DFT results

wurtzite AlAs (P63mc) / revPBE / bulk modulus 64 GPa; vs experiment: AlAs (zincblende, F-43m): bulk modulus = 77 GPa
ordered K₀.₅Li₀.₅HTe (Pm), -0.8% [001] uniaxial strain / DFT (PBE) / longest distance from Li to its first shell of neighbours 2.468 Å / mean transverse strain 0.164 %
ZnAl (Cm), -1% isotropic strain within the (001) plane / DFT (PBE) / lattice constant a 9.282 Å / lattice constant b 2.805 Å / lattice constant c 7.977 Å / density 4.862 g/cm³ / mean distance to the nearest neighbour 2.787 Å / shortest distance from Zn to its first shell of neighbours 2.768 Å
spinel trizirconium tetranitride / DFT (LDA) / mean distance to the nearest neighbour 2.102 Å / lattice constant a 8.993 Å / mean distance from the Zr site to its first shell of neighbours 2.152 Å
BiScSTe2 (R3m) / PBE+D3(BJ) / bulk modulus 45 GPa
wurtzite cadmium monosulfide (P6₃mc) / DFT (PBEsol) / hole mass (harmonic mean over directions) 0.319 m_e; vs experiment: hole mass = 0.8 m_e (300 K)
WSeTe, isolated sheet, uniaxial ε = -0.5% along the shortest lattice translation / DFT (PBE) / ionization energy 4.78 eV
Cs₂ZnS₂ (Ibam), +1.5% isotropic strain within the (001) plane / HSE06@PBE / calculated band gap 3.99 eV
WPt (P4/nmm) / DFT (PBEsol) / volume 15.3 Å³ per atom
Hf₂CSn MAX phase / DFT (PBE) (remark: without LO-TO splitting) / highest zone-center phonon 576 cm⁻¹
strontium metaplumbate (I4/mcm) / SevenNet-0 (machine-learned potential) (remark: without LO-TO splitting) / highest zone-center phonon 591 cm⁻¹
ZrTi6N7 (R-3m), -0.75% uniaxial strain along [1-100] / DFT (PBE) / calculated band gap 0.00 eV
KTlSnF₆ (P3m1) / DFT (PBE) (remark: doubtful) / electron effective mass 1.16 electron masses
MgFeO₂ (R3̄m), -1.6% isotropic strain within the (0001) plane / DFT (PBE) / density of states within about 0.2 eV of the Fermi level 0.380 states/eV per atom / mean Fermi velocity 2.018 10⁵ m/s / spin polarisation near the Fermi level -100 % / largest spin moment on one atom 3.548 μB
LiSbZr₂O₆ (C2/m) / DFT (r2SCAN) / electron effective mass 0.80 electron masses
GeZr₃O₈ (P4̄m2) / DFT (PBEsol) / hole mass (harmonic mean over directions) 1.277 m_e
zinc indium selenide (I4̄), +1.5% isotropic strain within the (001) plane / DFT (r2SCAN) / lowest optical phonon at the zone centre (negative if imaginary) 68.16 cm⁻¹ / mean electronic relative permittivity 6.695 / long-wavelength refractive index (mean over directions) 2.588; vs experiment: ZnIn2Se4 (I-4): electronic permittivity = 6.84 (film, nanostructure, transmittance and reflectance)
carborundum (P6̄m2) / PBEsol+D3 / density of states within about 0.2 eV of the Fermi level 0.273 states/eV per atom / mean Fermi velocity 11.18 10⁵ m/s
Si₄CGe₃ (Amm2), +1% [010] uniaxial strain / DFT (PBEsol) / longest distance from C to its first shell of neighbours 2.116 Å / mean transverse strain -0.278 %
CoCu (P6̄m2) / DFT (PBE) / density of states within about 0.2 eV of the Fermi level 0.981 states/eV per atom / mean Fermi velocity 3.279 10⁵ m/s / spin polarisation near the Fermi level -65.78 % / largest spin moment on one atom 1.608 μB
ZrSSe (P2/m), on the lattice of SnSSe / hybrid DFT (HSE06) / calculated band gap 1.22 eV; vs experiment: ZrSSe (P-3m1): band gap = 1.46 eV (single crystal, n-type, approximate)
La4Se3S (Pm-3m) / rev-vdW-DF2 / shear modulus (Hill average) 31.68 GPa / Young's modulus (Hill average) 83.51 GPa / elastic constant C11 192.8 GPa / elastic constant C12 18.16 GPa / elastic constant C44 13.47 GPa
TiNiAl2 (I4/mmm), +1.5% uniaxial strain along [001] / MACE-MPA-0 (machine-learned potential) / lowest optical phonon at the zone centre (negative if imaginary) 147.8 cm⁻¹
KTlCl₂ (P3̄m1) / DFT (PBE) / lowest optical phonon at the zone centre (negative if imaginary) 34.19 cm⁻¹ / mean electronic relative permittivity 3.047